DFT results

At the r2SCAN level, monoclinic In<sub>5</sub>AlPAs<sub>5</sub> in Pm shows a mean bond length at the In site for 4-fold coordination of 2.624 Å and a mean bond length at the Al site for 4-fold coordination of 2.479 Å.
At the PET-MAD-S 1.6 (machine-learned potential) level, the orthorhombic In<sub>2</sub>Ca<sub>3</sub>As<sub>4</sub> (001) surface in Pnnm (6.5 Å film) shows an E<sub>surf</sub> of 0.94 J/m^2.
At the PBEsol level, cubic SnRbCsI<sub>6</sub> in F-43m shows a bulk modulus B of 12 GPa.
At the r2SCAN level, an atomically thin sheet of MoTaTe<sub>4</sub> shows a vacuum work function of 5.08 eV.
At the PBE level, the orthorhombic ZrP<sub>2</sub> (010) surface in Pnma (3.5 Å film) shows an E<sub>surf</sub> of 1.03 J/m^2.
At the PBEsol level, the hexagonal MoHfN<sub>2</sub> (11-20) surface in P-6m2 (8.8 Å film) shows a vacuum work function of 4.07 eV.
At the PBE level, trigonal WAlCN in P3m1 shows a lattice constant a of 3.125 Å, a lattice constant c of 5.679 Å, a mass density of 8.190 g/cm^3, an average distance from each atom to its closest neighbor of 1.968 Å and a shortest nearest-neighbor distance of 1.902 Å.
According to PBE, the tetragonal Cr<sub>2</sub>BaAs<sub>2</sub> (101) surface in I4/mmm (11.8 Å film) (remark: not the ground state) has a net magnetization of 1.12 μB/atom.
At the LAK level, a (010)-cut slab of InScYN<sub>3</sub> (about 7 Å thick (on the ordered crystal's own axes), with Lu for the outermost Y) shows a computed E<sub>g</sub> (direct) of 1.883 eV.
At the PBEsol level, BaGa2As2 in P21/c shows a V/N of 25.3 Å³ per atom. When it is measured, the volume is 25.62 Å³/atom (200 K, diffraction).
At the Tersoff (force field) level, the wurtzite ZnO (11-20) surface (9.9 Å film) shows an E<sub>surf</sub> of 0.64 J/m^2.
At the r2SCAN level, the tetragonal ordered Hf<sub>0.5</sub>Zr<sub>0.5</sub>O<sub>2</sub> (110) surface in I4<sub>1</sub>/a (3.5 Å film) shows a CBM depth below vacuum of 2.08 eV.
According to PBEsol, the rock-salt LuS (001) surface in Fm-3m (15.9 Å film) has a vacuum work function of 2.56 eV.
At the SevenNet-l3i5 (machine-learned potential) level, tetragonal ReMo<sub>3</sub> in P4/mmm shows a VRH shear modulus G of 77.33 GPa, a Hill Young's modulus E<sub>H</sub> of 213.5 GPa, an elastic constant C<sub>11</sub> of 412.9 GPa, an elastic constant C<sub>12</sub> of 222.3 GPa, an elastic constant C<sub>13</sub> of 258.3 GPa and an elastic constant C<sub>33</sub> of 373.6 GPa.
At the PBE+D3 level, the wurtzite-derived MgGeN<sub>2</sub> (100) surface (11.0 Å film) shows a computed E<sub>g</sub> (direct) of 1.463 eV. Experimentally, MgGeN2 (Pna21) has a band gap of 4.28 eV (film, optical transmittance).
According to LDA, the alpha-MoB<sub>2</sub> (11-20) surface (10.6 Å film) has a vacuum work function of 5.55 eV.